Within evGW0 from r2SCAN, Be2GeSiN4 in I-4, No. 82 is found to have a lowest direct quasiparticle bandgap at the evGW₀ level of 5.66 eV.

AgAl5S8 in R-3m, No. 166 was studied in r2SCAN+rVV10, where its average volume per atom equals 18.4 Å^3/atom.

YAgTe2 in P-421m, No. 113 was studied in r2SCAN+rVV10, where its magnetic moment per atom equals 0.00 μB per atom.

Within r²SCAN, Y3ScO6(111) surface in Ia-3, No. 206 is found to have an E_vac − E_VBM of 5.73 eV.

Within r2SCAN+D4, Te(0001) surface in R-3m, No. 166 is found to have an electron work function of 4.78 eV. In the lab, Te (P3121) shows a work function of 4.95 eV.

spinel GaV2O4 in Fd-3m was studied in r²SCAN, where its average volume per atom equals 10.4 Å^3/atom.

Within HSE, Be2Si3CN4 in F222, No. 22 is found to have a magnetic moment per atom of 0.00 μB per atom.

Within LDA, TaPd2Pt in I4/mmm, No. 139 is found to have a shear modulus μ of 111 GPa and an elastic modulus of 294 GPa.

MoTeO6 in Pc, No. 7 was studied in r²SCAN, where its shear modulus μ equals 85 GPa and its elastic modulus equals 189 GPa.

Within r2SCAN+rVV10, ScTe4 in P4/mcc, No. 124 (remark: with most of the surface rearranged) is found to have an elongation of the Wulff polyhedron of 1.36, a degree of flatness of the equilibrium particle shape of 1, a weighted surface energy of the Wulff shape of 0.34 J m⁻², a formation energy of a 5 nm nanoparticle of -0.568 eV atom⁻¹ and an equilibrium morphology sphericity of 0.93.

Within r²SCAN, HfSn4O10(010) surface in Cmmm, No. 65 is found to have a surface formation energy of 1.35 J m⁻².

An oxygen vacancy defect (Vac_O) in Li2HfO3 in C2/c, No. 15 was studied in the study of a defect (r2SCAN, against HSE06's band edges), where its O vacancy formation energy under O-poor conditions with the Fermi level at mid-gap equals -1.00 eV.

HP-Bi2O3 was studied in HSE, where its magnetic moment per atom equals 0.00 μB per atom.

Within r²SCAN, Ta2OsAu in P4/nmm, No. 129 is found to have an average volume per atom of 16.9 Å^3/atom.

Within GGA-PBEsol, LaNiC2 in Amm2, No. 38 is found to have a shear modulus μ of 84 GPa and an elastic modulus of 213 GPa.

Within r²SCAN, Cd31CmPTe23S8 in Cm, No. 8 is found to have a shear modulus μ of 14 GPa and an elastic modulus of 38 GPa.